First-principles data

## LaIrSi3 (space group I4mm, #107)
DFT-PBEsol results
lattice constant a: 4.256 Å
lattice constant c: 9.817 Å
measured: a = 4.278, c = 9.83 Å (diffraction)

## calcium hydride (110) (space group Fm-3m, #225), 22.8-Å-thick slab
DFT-PBEsol results
surface energy: 0.6 J/m2

## IrRu2Fe6Ni3 (space group Cmmm, #65)
SevenNet-l3i5 (machine-learned potential) results
volume: 12 Å³/atom

## MgCdZn4O6 (space group P3m1, #156), neutral point defect Va_Zn (site 3 of 4), 36-atom supercell
DFT-PBEsol results
remark: doubtful: the moment doesn't fit the electron count, so bands are partly filled on this k-mesh
net spin moment of the cell: 0.932 μB
largest spin moment on one atom: 0.188 μB

## TiSiC2 (space group P3m1, #156), point defect B_Si (site 2 of 3), sublattice concentration 1/9
LAK results
remark: doubtful: it includes the strain energy of another functional's geometry
substitution energy: 3.3 eV

## BiSbSeTe2 (space group R3m), sheet, 2 layers
DFT (LDA) results
remark: doubtful
electron affinity: 4.7 eV

## Ba2SnTiO6 (space group Amm2, #38)
SevenNet-0 (machine-learned potential) results
volume: 14 Å³/atom

## Ti3Co2NiSi3 (space group Amm2, #38)
PET-OMat-S (machine-learned potential) results
lowest optical phonon at the zone centre (negative if imaginary): 99.86 cm⁻¹

## La3YO6 (space group P3m1), F substituting for O (site 3 of 6), 1 in 18
SevenNet-0 (machine-learned potential) results
substitution energy: -0.2 eV

## GeSb2Se2Te2 (space group R3m, #160)
DFT-r2SCAN results
remark: doubtful: it includes the strain energy of another functional's geometry
formation energy: -0.1 eV/atom

## AlCo (11-20) (space group P-6m2, #187), 5.4-Å-thick slab
DFT-PBEsol results
surface energy: 2.2 J/m2

## silver chloride, (001) slab, around 11 Å in thickness
DFT-HSE06 results
calculated smallest direct gap: 3.836 eV

## GeSi3 (space group R3m), Ga substituting for Ge, 1 in 7
DFT-PBE results
substitution energy: 0.6 eV

## TiMnO3 (space group R3c), neutral Mn vacancy, 40-atom cell
DFT-PBEsol results
mean outward shift of the defect site's first shell of neighbours: 0.142 Å
largest shift of a host atom: 0.214 Å

## Ge2SiN4 (space group P21/m), (010) surface, 6.0 Å film
DFT-PBEsol results
calculated band gap: 1.4 eV

## HfZr (space group P-6m2)
DFT-PBEsol results
volume: 22 Å³/atom

## ZrWCO (space group R3m, #160), point defect Hf_Zr, sublattice concentration 1/7
DFT-PBEsol results
density of states within about 0.4 eV of the Fermi level: 0.335 states/eV per atom

## BeHgZn2Te4 (space group Pm), neutral Be vacancy, 32-atom cell, from the pure elements
r2SCAN+rVV10 results
remark: doubtful: it includes the strain energy of another functional's geometry
formation energy: 1.7 eV

## BaBiO2Cl (100) (space group Cmcm, #63), 8.7-Å-thick slab
DFT-PBE results
electron affinity: 3.0 eV

## Zr4N4Cl3Br, isolated sheet
r2SCAN+D3(BJ) results
calculated widest gap near the Fermi level: 2.246 eV
calculated gap between filled and empty levels: 2.246 eV

## La2WO6 (space group R-3, #148)
MACE-MPA-0 (machine-learned potential) results
volume: 19 Å³/atom
measured: La2WO6 (Pmn21): volume = 15.04 Å³/atom (298 K, diffraction)

## Sc2GaAlO6 (space group R3), Sn substituting for Ga, 1 in 4
r2SCAN+D3(BJ)-ATM results
net spin moment of the cell: 1 μB
largest spin moment on one atom: 0.156 μB

## AgCuS2 (space group P2_1/c, #14)
DFT-PBE results
formation energy: -0.1 eV/atom

## SrRh2Ge2 (101) (space group I4/mmm, #139), 11.8-Å-thick slab
DFT-PBE results
work function: 4.3 eV